Computed values

1. ordered Ga0.2Al0.8As0.8Sb0.2 (Imm2): GW (G₀W₀@r2SCAN) computed band-gap energy 1.88 eV
2. ordered LiGaSe1.5S0.5 (C2): hybrid DFT (HSE06) enthalpy of formation -1.07 eV per atom
3. 2H-indium monoarsenide: DFT-LDA volume 27.6 Å^3/atom; vs experiment: InAs (F-43m): volume 27.79 Å³/atom (diffraction)
4. NbRhIr2 (P4/mmm): hybrid DFT (HSE06) volume 14.5 Å^3/atom
5. Sr2Bi2O7 (Imma), -2.4% uniaxial strain along [001]: DFT (r2SCAN) computed smallest direct gap 1.067 eV
6. NbPd2 (Immm), pressure: 6 GPa: DFT (r2SCAN) softest optical mode frequency at q = 0 (negative if unstable) 140.6 1/cm
7. titanium monoaluminide (TiAl) (Pm-3m), at the lattice parameters of FeAl: rSCAN density of states N(E) averaged over approximately EF ± 0.2 eV 0.622 states/eV per atom, average Fermi velocity 4.251 10⁵ m/s
8. TiZr4 (R-3m): DFT (PBEsol) density of states N(E) averaged over approximately EF ± 0.2 eV 1.855 states/eV per atom, C11 121.5 GPa, C12 87.35 GPa, C13 77.82 GPa, C33 131.9 GPa, C44 6.54 GPa